DFT results

Q: What does r2SCAN give for PbLa2SnO6 in R3 (remark: without LO-TO splitting)?
A: The top zone-centre optical mode is 577 cm^-1.

Task: estimate the PBEsol result for Au3Ag2 in Immm.
Answer: softest optical mode frequency at q = 0 (negative if unstable) 49.52 cm^-1

Task: estimate the r2SCAN result for Ba2CuO3 in Immm (-1% [001] uniaxial strain).
Answer: cell length a 3.815 Å, length of lattice vector b 4.128 Å, lattice parameter c 12.92 Å, crystallographic density Dx 6.303 g cm⁻³, average nearest-neighbor distance ⟨dNN⟩ 2.188 Å and d_min(Cu–first shell) 1.904 Å

Q: What does PBEsol give for Ga6P5As in P-4m2 (remark: without LO-TO splitting)?
A: The top zone-centre optical mode is 380 cm^-1.

Task: estimate the r2SCAN result for RuB in P-6m2 (+3.6% biaxial strain in the (11-20) plane, other dimensions held).
Answer: average nearest-neighbor distance ⟨dNN⟩ 2.225 Å, d_min(Ru–first shell) 2.225 Å and maximum first-shell bond length around ruthenium 2.251 Å

Q: What does rSCAN give for CrCo2Al in Fm-3m ((001) in-plane biaxial strain of -1%)?
A: The D(E) averaged from about 0.2 eV below to about 0.2 eV above EF is 0.660 states/eV per atom, the ⟨vF⟩ is 1.921 10⁵ m/s, the spin polarization ratio near the Fermi energy is 91.21 % and the highest spin magnetic moment among all atomic sites is 1.650 μ_B.

Task: estimate the HSE06 result for MgSn2Sb2 in Cmc2_1.
Answer: D(E) averaged from about 0.2 eV below to about 0.2 eV above EF 0.161 states/eV per atom

Q: What does PBEsol give for K2PtSe2 in Immm (strained +0.75% in shear between [100] and [010])?
A: The theoretical minimum direct energy gap is 1.513 eV.

Task: estimate the LDA result for B20 nickel monosilicide in P2_13.
Answer: D(E) averaged from about 0.2 eV below to about 0.2 eV above EF 0.321 states/eV per atom

Q: What does MACE-MPA-0+D3(BJ) (machine-learned potential) give for InS (indium monosulfide) in C2/m?
A: The softest optical mode frequency at q = 0 (negative if unstable) is 46.72 cm^-1.

Q: What does HSE06 give for CaMnF6 in R-3?
A: The theoretical band gap Eg is 5.64 eV.

Q: What does WC give for La2Sc4InGa5 in I4/mmm (remark: doubtful: it includes the strain energy of another functional's geometry)?
A: The ΔE_mix vs. P4/mmm LaSc2In3 and P4/mmm LaSc2Ga3 is 13.14 meV per atom.

Task: estimate the PET-MAD-S 1.6 (machine-learned potential) result for In5GaAs6 in C222.
Answer: softest optical mode frequency at q = 0 (negative if unstable) 53.74 cm^-1, orientation-averaged phonon thermal conductivity at 300 K 14.60 W m⁻¹ K⁻¹ and directionally averaged lattice thermal conductivity at 300 K without isotope scattering 14.62 W m⁻¹ K⁻¹

Task: estimate the r2SCAN result for Ga3AlAs2N2 in P3m1.
Answer: crystallographic density Dx 5.151 g cm⁻³, average nearest-neighbor distance ⟨dNN⟩ 2.112 Å, cell length a 3.596 Å, lattice parameter c 11.92 Å and mean distance between the nitrogen site and the 4 closest atoms 2.090 Å

Q: What does AK13 give for AgCd2AlS4 in I-42m?
A: The effective mass of electrons is 0.33 m0.

Q: What does LDA give for CoSi (cobalt monosilicide) in Pnma ((001) in-plane biaxial strain of -1.2%)?
A: The D(E) averaged from about 0.2 eV below to about 0.2 eV above EF is 0.525 states/eV per atom.

Q: What does WC give for hexagonal La2O3 in P-3m1 (-0.75% uniaxial strain along [1-100])?
A: The total energy per atom referenced to zero strain is 0.338 meV per atom and the uniaxial stress σ (positive in tension) is -0.858 GPa.

Task: estimate the rVV10 result for V3S2Se4 in P-3m1.
Answer: V/N 19.9 Å3/atom

Task: estimate the HSE06 result for Bi5SbWO12 in P1 ((010) in-plane biaxial strain of +3%).
Answer: theoretical minimum direct energy gap 3.496 eV

Task: estimate the LDA result for InSbTeO6 in P312.
Answer: hole effective mass (harmonic mean over directions) 0.768 m0

Task: estimate the PET-OMat-S+D3(BJ) (machine-learned potential) result for Cs2LiInI4 in P2/m.
Answer: softest optical mode frequency at q = 0 (negative if unstable) -92.59 cm^-1

Task: estimate the r2SCAN result for Mg2Sc2Ag3Zn in P-4m2.
Answer: E_f -0.29 eV/atom

Task: estimate the HSE06+D3 result for AlBrI2 in Cm.
Answer: softest optical mode frequency at q = 0 (negative if unstable) 29.16 cm^-1

Task: estimate the HISS+SOC result for Mg2SiSn in I4/mmm.
Answer: D(E) averaged from about 0.2 eV below to about 0.2 eV above EF 0.277 states/eV per atom and ⟨vF⟩ 12.69 10⁵ m/s

Task: estimate the LC-ωPBE+SOC result for monoclinic barium carbonate (P = 8 GPa).
Answer: theoretical minimum direct energy gap 12.51 eV

Task: estimate the HSE06 result for Y4HfZrZn6 in C2/m.
Answer: theoretical band gap Eg 0.00 eV

Q: What does PET-OMAD-S (machine-learned potential) give for ZrAuAl in P6_3/mmc (uniaxially strained by +3% along [11-20], zero transverse strain) (remark: without LO-TO splitting)?
A: The top zone-centre optical mode is 310 cm^-1.

Q: What does rigid-ion Morse (force field) give for gamma-magnesium orthogermanate (P = 3 GPa)?
A: The V/N is 10.2 Å3/atom.
In experiments on Mg2GeO4 (Fd-3m) at ambient pressure, the volume is 10.01 Å³/atom (diffraction).

Task: estimate the PBEsol result for Sr2LaNbO6 in C2/m (at the lattice parameters of Ba2LaNbO6).
Answer: theoretical minimum direct energy gap 3.283 eV

Q: What does mBEEF give for TaTiSi in P-62m?
A: The V/N is 15.4 Å3/atom.

Task: estimate the HSE06 result for BeAg2GeS4 in I-4 (+3.38% shear strain between [110] and [001]).
Answer: theoretical minimum direct energy gap 2.688 eV

Task: estimate the B1WC result for In3Ga2P2As3 in C2.
Answer: theoretical band gap Eg 1.07 eV